{"compound": "cubic SrZrO3", "space_group": "Pm-3m", "system": "+3% biaxial strain in the (111) plane, other dimensions held", "method": "DFT-PBE", "effective mass of electrons [m₀]": 0.53}
{"compound": "B2 CoFe", "method": "AM05", "B0 [GPa]": 217, "lab value": "bulk modulus 188 GPa (300 K)"}
{"compound": "FeCoPdNi", "space_group": "Pmmm, no. 47", "system": "biaxially strained by -1.5% in the (100) plane", "method": "EAM (force field)", "strain energy per atom [meV atom⁻¹]": 2.563, "⟨σ∥⟩ (tension positive) [GPa]": -2.326}
{"compound": "Ga2AlAs3", "space_group": "P3m1", "method": "DFT-PBE", "ΔHf [eV per atom]": -0.39}
{"compound": "GeSnO3", "space_group": "Amm2, no. 38", "method": "GW (G0W0@PBE)", "theoretical direct gap Eg,dir [eV]": 3.213}
{"compound": "alpha-GeTe", "space_group": "R3m", "system": "+1.5% biaxial strain in the (0001) plane", "method": "GW (G0W0@PBE)", "theoretical Eg [eV]": 0.57, "lab value": "unstrained GeTe (R3m): optical gap 0.5 eV"}
{"compound": "NbW2Si6", "space_group": "C222, no. 21", "system": "ε_[100] = +3%, uniaxial", "method": "PET-OMAD-S (machine-learned potential)", "strain energy per atom [meV atom⁻¹]": 11.27, "uniaxial stress σ (positive in tension) [GPa]": 8.555}
{"compound": "K2TaNbO6", "space_group": "Fm-3m", "method": "GW (G0W0@PBE)", "theoretical Eg [eV]": 2.72, "lab value": "KTa0.5Nb0.5O3 (alloy): band gap 3.6 eV"}
{"compound": "germanium monosulfide (GeS)", "system": "ultrathin sheet, biaxial in-plane strain ε = -2.4%", "method": "revPBE", "theoretical direct gap Eg,dir [eV]": 1.834}
{"compound": "TiSnTe", "space_group": "P3m1", "method": "DFT-PBE", "average volume per atom [Å3/atom]": 25.1}
{"compound": "BaHfIr6Si4", "space_group": "P6/mmm, no. 191", "method": "DFT-PBEsol", "calculated density [g/cm3]": 13.48, "average nearest-neighbour interatomic distance [Å]": 2.537, "lattice parameter a [Å]": 5.531, "c-axis length [Å]": 7.357, "average Hf-site bond length (20 nearest neighbors) [Å]": 3.297}
{"compound": "Hf2WSiO8", "space_group": "I-4m2, no. 119", "method": "DFT-r2SCAN", "ΔHf [eV per atom]": -2.95}
{"compound": "ScCu2InO4", "space_group": "C2/m", "method": "DFT-PBEsol", "lowest optical-branch frequency at the BZ center (negative for an imaginary mode) [1/cm]": 60.37}
{"compound": "B2 ruthenium aluminide", "space_group": "Pm-3m, no. 221", "method": "DFT-PBE", "calculated density [g/cm3]": 7.853, "average nearest-neighbour interatomic distance [Å]": 2.601, "lattice parameter a [Å]": 3.003, "average Ru-site bond length (8 nearest neighbors) [Å]": 2.601, "lab value": "density 7.95 g/cm³ (B2), a = 2.992 Å (quoted from Fleischer et al.)"}
{"compound": "Ag5CuBi2", "space_group": "Pmm2, no. 25", "method": "PET-MAD-S 1.6 (machine-learned potential)", "remark": "without LO-TO splitting", "highest Γ-point phonon frequency [1/cm]": 143}
{"compound": "Ga5AlAs6", "space_group": "Cm, no. 8", "method": "GFN1-xTB (tight binding)", "B0 [GPa]": 55}